Simulation summary

Formula & Symmetry & System & Method & Remark & Result & experiment \\
\hline
HoFeO3 (001) & Pnma, no. 62 & O-terminated, with 2 O and Ho beneath & r²SCAN+U & - & surface energy 1.55 J/m2 & - \\
Ca2W3O8 & Cm & (22-3) surface, ending in Ca2WO4 (out of Ca2W3O8) over Ca2W3O8, from the bulk band edges & r²SCAN+U & - & electron affinity 2.15 eV & - \\
zincblende ZnTe & - & complex of hydrogen at an interstitial site and hydrogen at an interstitial site & HSE06 & - & binding energy (positive if they attract) (Fermi level at the valence band's top) 0.40 eV; binding energy (positive if they attract) (Fermi level at mid-gap) 2.64 eV; binding energy (positive if they attract) (Fermi level at the conduction band's bottom) 0.49 eV; binding energy (positive if they attract) (between neutral defects) 3.60 eV & - \\
Y2B3C2 (001) & Cmmm, no. 65 & terminated by a half layer of Y, with B3C2 beneath & r2SCAN & - & work function 3.03 eV & - \\
La6Pd6P17 & I-43m & - & r2SCAN & - & volume 19.8 Å³/atom & volume 19.46 Å³/atom (diffraction) \\
Ca2AgSi3 & Fmmm & (010) surface, ending in 2 Ca over AgSi3 & r2SCAN & - & work function 3.38 eV & - \\
YSi3N5 & P2_12_12_1, no. 19 & magnesium atom occupying an yttrium lattice site & r²SCAN with HSE06 band edges & further charges may be stable & transition level above valence band (0/-1) 1.27 eV; transition level below conduction band (0/-1) 3.87 eV & - \\
m-HfO2 (001) & - & O-terminated, with O and Hf beneath & r2SCAN & - & outer atoms move out from slab middle (O) -0.13 Å & - \\
CuAl0.75B0.25Se2 & I-42d, no. 122 & substitutionally disordered alloy & r2SCAN & - & mixing energy 19.1 meV/atom; interaction parameter 0.407 eV per shared site; density 4.98 g/cm³; volume above Vegard's law 0.0 % & - \\
Sb1.5Rh0.5Se3 & Pnma & random alloy & r²SCAN+rVV10 & The cell didn't keep the structure that is given, since its atoms moved up to 1.2 Å from their sites, so its values are those of a distorted form & mean lengths of the given structures bonds (Sb–Se) 2.89 Å; mean lengths of the given structures bonds (Rh–Se) 2.59 Å & - \\
Na3BP2 & P2_1/c, no. 14 & beryllium atom occupying a boron lattice site & r²SCAN with HSE06 band edges & further charges may be stable & zero phonon line (electron capture at charge 0) 1.88 eV; relaxation energy (electron capture at charge 0) 0.37 eV; mean phonon energy (electron capture at charge 0) 31 meV; lower bound on the Huang Rhys factor (electron capture at charge 0) 12.2; classical barrier to nonradiative capture (electron capture at charge 0) 1.52 eV; emission peak if radiative (electron capture at charge 0) 1.51 eV & - \\
Mg2CdTe3 & Cc & Al on Mg's site, site 4a at 0 0.08 0 & DD-RSH-CAM & - & transition level above valence band (+1/-1) 2.91 eV; transition level below conduction band (+1/-1) 0.39 eV & - \\
Ti1.5Mn1.5AlC & Pm-3m, no. 221 & substitutionally disordered alloy & r2SCAN & - & mean sizes of spin moments in atomic spheres (Ti) 0.14 μB; mean sizes of spin moments in atomic spheres (Mn) 2.98 μB & - \\
Si3N4 & - & Au migration by the interstitial mechanism, β-phase, charge +1 & RPA+ on HSE06's orbitals & this method missed its lab check & migration barrier (along [0 0 1]) 0.20 eV & - \\
Sb17S27 (010) & P1, no. 1 & terminated by S (out of 4 S), with Sb2S3 (out of Sb3S3) and Sb beneath & r²SCAN+rVV10 & - & work function 5.22 eV & - \\
HfRuSi (10-10) & P-62m, no. 189 & Hf-terminated, with Si beneath & r2SCAN & - & work function 4.05 eV & - \\
La2N2Te & C2/c, no. 15 & - & r2SCAN & - & nearest neighbours (N–N) 1.38 Å; nearest neighbours (La–N) 2.30 Å; nearest neighbours (La–Te) 3.28 Å & - \\
chalcopyrite AgInSe2 & - & selenium-on-indium antisite defect & r²SCAN+rVV10 with HSE06 band edges & - & unpaired electrons (charge +1) 0.00; unpaired electrons (charge 0) 1; unpaired electrons (charge -1) 0.00 & - \\
delta-Mn2GeO4 (101) & - & O-terminated, with O beneath & r²SCAN+U & - & surface energy 1.03 J/m2 & - \\
BeSnSb2 & I-42d & (101) surface, ending in half a plane of Sb over Sn & r²SCAN+rVV10 & - & tensile surface stress averaged over directions 1.4 N/m & - \\
SrZnF4 & I41/a & interstitial F & r²SCAN with HSE06 band edges & further charges may be stable & zero phonon line (electron capture at charge 0) 4.76 eV; relaxation energy (electron capture at charge 0) 1.84 eV; mean phonon energy (electron capture at charge 0) 60 meV; lower bound on the Huang Rhys factor (electron capture at charge 0) 30.8; classical barrier to nonradiative capture (electron capture at charge 0) 1.16 eV; emission peak if radiative (electron capture at charge 0) 2.92 eV & - \\
Sc2IrPt (001) & P4/mmm, no. 123 & Sc-terminated, with Ir beneath and, on the other side, Pt-terminated, with Sc beneath & r2SCAN & - & mean surface energy 2.09 J/m²; mean tensile surface stress averaged over directions 1.3 N/m & - \\
tetragonal SrTiO3 & - & hydrogen at an interstitial site & r²SCAN with HSE06 band edges & By its imaginary polar vibration the perfect crystal would distort at 0 K, and these numbers are for the undistorted form & transition level above valence band (+1/0) 3.38 eV; transition level below conduction band (+1/0) 0.00 eV & - \\
Y2Co2In & Cmmm & (010) surface, ending in half a plane of In over Y & r2SCAN & - & work function 3.88 eV & - \\
benitoite-type KMgP3O9 & - & magnesium-on-potassium antisite defect, under the most favorable growth conditions for the defect & r²SCAN with HSE06 band edges & - & formation energy with Fermi level in mid gap 2.15 eV & - \\
Ba3GaS4Br (011) & Pnma, no. 62 & Br-terminated, with Ba beneath & r²SCAN+rVV10 & - & tensile surface stress averaged over directions 0.2 N/m & - \\
Pb2(HF2)(PF6)F2 (111) & P-1, no. 2 & terminated by 3 F, with PbF beneath & r²SCAN+rVV10 & - & surface energy 0.34 J/m2 & - \\
Pd7Se2 & P2_1/c, no. 14 & - & r2SCAN & - & volume 15.8 Å³/atom & volume 15.46 Å³/atom (diffraction) \\
GeS2 (101) & I-42d, no. 122 & terminated by a half layer of S, with S and Ge beneath & r2SCAN & - & outer atoms move out from slab middle (S) -0.11 Å & - \\
Sr2CuO2(CO3) & I4/m, no. 87 & (101) surface plane, O-terminated, with 2 Sr, O and O3C beneath, from the bulk band edges & r2SCAN & - & electron affinity 2.85 eV & - \\
Ag6W3O8(TeO3)4 & C2/c, no. 15 & silver vacancy, on the 8f position with (x, y, z) = (0.18, 0.18, 0.98) & r²SCAN with HSE06 band edges & further charges may be stable & transition level above valence band (0/-1) 0.88 eV; transition level below conduction band (0/-1) 3.00 eV & - \\
ZnSe2O5 & Pbcn & (001) surface, ending in Se over O, from the bulk band edges & HSE06 & - & ionization energy 6.61 eV & - \\